Simulation summary

Within HSEsol, ordered Cs0.8Rb0.2Br in R-3m is found to have a net spin moment of 0.0 Bohr magnetons per atom.
Within r²SCAN, intermetallic ScRh2Sn in Fm-3m is found to have a maximum on-site magnetic moment of 0.35 Bohr magnetons, a saturation magnetization of 0.13 T, an absolute spin polarisation at the Fermi level of 21 % and an energy by which FM order is favored over the best competing order of 12 meV per magnetic atom.
Sr2FeTiO6 (strontium iron titanium oxide) in P4/mbm was studied in r²SCAN, where its maximum on-site magnetic moment equals 3.16 Bohr magnetons, its saturation magnetization equals 0.39 T, its absolute spin polarisation at the Fermi level equals 56 % and its energy by which FM order is favored over the best competing order equals 12 meV per magnetic atom.
Within r²SCAN, Na2NiF4 in P21/c is found to have a net spin moment of 0.0 Bohr magnetons per atom.
Li3Mn4Ni5Ge4 (lithium manganese nickel germanide) in P-43m was studied in r²SCAN, where its volume equals 12 Å3/atom.
CsAlSiO4 in P63 was studied in r2SCAN+rVV10, where its density ρ equals 3.74 g cm⁻³, its ΔE vs. competing phases equals 22 meV/atom and its crystal binding energy relative to isolated atoms equals 6.02 eV/atom.
Within r2SCAN+U fit to orders, FeGeF8 in C2/m (transition: Néel) is found to have a Weiss constant from a fit to ordered spin states of -29 K, a magnon bandwidth from energy mapping of 4 meV and a spin-wave velocity vsw from exchange constants fitted to different magnetic orders of 2.1 km/s.
Li2Mg5Ni3O10 (lithium magnesium nickel oxide) in P1 was studied in r²SCAN, where its volume equals 9 Å3/atom.
When Bi2CuO4 (P4/ncc) is measured, the volume is 14.96 Å³/atom (30 K, diffraction). Bi2CuO4 in P21/c was studied in r²SCAN, where its volume equals 15 Å3/atom.
Li2Sr2AlN3 (lithium strontium aluminum nitride) in P3m1 was studied in r2SCAN+rVV10, where its E_f equals -0.8 eV/atom.
AgCu(SeO3)2 in P21/c was studied in r²SCAN, where its volume equals 13 Å3/atom.
NiVCl6 (nickel vanadium chloride) in R-3 was studied in r2SCAN+U, where its calculated band gap equals 0.9 eV.
Within r2SCAN+rVV10, Cs7Th6ICl30 in R-3 is found to have a density ρ of 4.47 g cm⁻³ and a crystal binding energy relative to isolated atoms of 4.44 eV/atom.
Within r²SCAN, CaNi4P2 (calcium nickel phosphide) in P42/mnm is found to have a density ρ of 6.28 g cm⁻³, a ΔE vs. competing phases of 17 meV/atom, a crystal binding energy relative to isolated atoms of 4.64 eV/atom and a DOS at the Fermi level of 0.62 per eV per atom.
W2NiP3 (tungsten nickel phosphide) in C2/m was studied in r²SCAN, where its volume equals 14 Å3/atom.
Within r²SCAN, WIrB (tungsten iridium boride) in Pnma is found to have a modulus of rigidity of 133.8 GPa and a Young's modulus (Y) of 357 GPa.
Within r2SCAN+rVV10, KSrTaTcO6 in F-43m is found to have a volume of 12 Å3/atom.
intermetallic FeCo3NiAl3 in R-3m was studied in r²SCAN, where its maximum on-site magnetic moment equals 2.95 Bohr magnetons, its saturation magnetization equals 0.76 T, its absolute spin polarisation at the Fermi level equals 100 % and its energy by which FM order is favored over the best competing order equals 101 meV per magnetic atom.
Within GGA-PBE, intermetallic Y2RhPt5 in I4122 is found to have a net spin moment of 0.0 Bohr magnetons per atom.
YHfSbO6 in P-31c was studied in GGA-PBE, where its net spin moment equals 0.0 Bohr magnetons per atom.
Within r2SCAN+U+rVV10, Rb2InCrCl6 (rubidium indium chromium chloride) in Fm-3m is found to have a calculated Eg^dir of 0.81 eV.
intermetallic Co2NiPd in P4/nmm was studied in r²SCAN, where its volume equals 12 Å3/atom.
MnTcI3Br3 in P1 was studied in r2SCAN+U, where its E_f equals -0.7 eV/atom.
Within r²SCAN, K2Nb2WO9 (potassium niobium tungsten oxide) in P21/m is found to have a density ρ of 5.41 g cm⁻³ and a crystal binding energy relative to isolated atoms of 6.04 eV/atom.